With HSE06, we obtain for KAlTi2O6 (110) (Amm2, orthorhombic) (film 4.3 angstroms in thickness) a calculated smallest direct gap of 4.880 eV.

With PBE0@PBE, we obtain for SnGeO4 (P-421m) a calculated smallest direct gap of 3.548 eV.

With WC, we obtain for ScCu2InO4 (11-20) (P-3m1, trigonal) (film 8.1 angstroms in thickness) a calculated smallest direct gap of 0.674 eV.

With HSE06@PBE, we obtain for Ga2S2Se (100) (Imm2, orthorhombic) (film 7.5 angstroms in thickness) a calculated smallest direct gap of 3.307 eV.

With HSE06, we obtain for AlBN2 (010) (Pmc21, orthorhombic) (film 5.0 angstroms in thickness) a calculated smallest direct gap of 4.087 eV.

With optB86b-vdW, we obtain for yttrium oxide (0001) (R-3c, rhombohedral) (film 7.6 angstroms in thickness) a calculated smallest direct gap of 2.563 eV. Experiment gives bulk Y2O3 (cubic, Ia-3) a band gap of 5.6 eV.

Calculations on Ga2Al3P4As (Cm) with HSE06@PBE yield a calculated smallest direct gap of 2.684 eV.

Calculations on cadmium telluride (110) (film 11.4 angstroms in thickness) with PBEsol yield a calculated smallest direct gap of 1.306 eV. As measured, bulk CdTe (sphalerite, F-43m) has a band gap of 1.5 eV (at Γ).

With PBE, we obtain for a two-dimensional (2D) nanosheet of Sb2Se2Te (R3m, rhombohedral) (2 monolayers) a calculated smallest direct gap of 0.427 eV.

Calculations on tetragonal double perovskite Sr2GaSbO6 (100) (film 5.5 angstroms in thickness) with r2SCAN+D3(BJ) yield a calculated smallest direct gap of 2.660 eV.

With HSE06@PBE, we obtain for SrBiS2F (P4/nmm) (remark: doubtful: the k-points may have missed a band edge, or a crossing of bands) a calculated smallest direct gap of 1.252 eV. As measured, SrBiS2F (P4/nmm) has an optical gap of 1.07 eV (at an unstated temperature, by optical absorption, on a powder).

Calculations on the (11-20) surface of CuPt-ordered Ga2PAs (R3m) (3.9 Å film) with LDA yield a calculated smallest direct gap of 1.936 eV. When GaP0.5As0.5 (alloy, F-43m) is measured, the smallest direct gap is 2.04 eV (polycrystal, 1e+17 carriers per cm³, 300 K, electroreflectance).

Calculations on RbTlSnF6 (P3m1, trigonal) with r2SCAN yield a calculated smallest direct gap of 5.496 eV.

Calculations on Al5P2As3 (010) (Cm, monoclinic) (film 5.9 angstroms in thickness) with HSE03 yield a calculated smallest direct gap of 0.990 eV.

Calculations on wurtzite zinc sulfide (11-20) (P63mc, hexagonal) (film 7.6 angstroms in thickness) with HSE06@PBE yield a calculated smallest direct gap of 3.932 eV. When bulk ZnS (2H, P63mc) is measured, the band gap is 3.91 eV (2 K, gap at Gamma).

Calculations on a two-dimensional (2D) nanosheet of W3S4Se2 (Cm, monoclinic) (2 monolayers) with RPBE yield a calculated smallest direct gap of 1.372 eV.

With MS2, we obtain for Ga4AlAs5 (11-20) (Cm, monoclinic) (film 4.0 angstroms in thickness) a calculated smallest direct gap of 2.064 eV. In the lab, Al0.2Ga0.8As (alloy, F-43m) shows a band gap of 1.7 eV (film, host layers of quantum well solar cell).

With HSEsol, we obtain for the (001) surface of galena (PbS) (Fm-3m) (6.0 Å film) a calculated smallest direct gap of 2.237 eV. Experiment gives bulk PbS (rocksalt, Fm-3m) a smallest direct gap of 0.41 eV (300 K, direct).

Calculations on β-silicon nitride (0001) (P63/m, hexagonal) (film 7.3 angstroms in thickness) with PBE0@PBE yield a calculated smallest direct gap of 4.041 eV. Measurements on bulk Si3N4 (c (cubic), Fd-3m) find a band gap of 4.8 eV.

Calculations on the (100) surface of Mg2SnSiN4 (I-4) (4.7 Å film) with HSE06 yield a calculated smallest direct gap of 1.976 eV.

Calculations on ScGaN2 (100) (Pmn21, orthorhombic) (film 5.0 angstroms in thickness) with PBEsol yield a calculated smallest direct gap of 1.953 eV.

With HSE06@PBE, we obtain for zinc sulfate (100) (I-4, tetragonal) (film 5.0 angstroms in thickness) a calculated smallest direct gap of 6.185 eV.

Calculations on a two-dimensional (2D) nanosheet of CdZnCl4 (P2/m, monoclinic) (1 ML) with LDA yield a calculated smallest direct gap of 3.834 eV.

With LDA, we obtain for a two-dimensional (2D) nanosheet of TaWS4 (Cm, monoclinic) (1 ML) (remark: doubtful: the gap is so narrow that the bands may be crossed or inverted) a calculated smallest direct gap of 0.241 eV.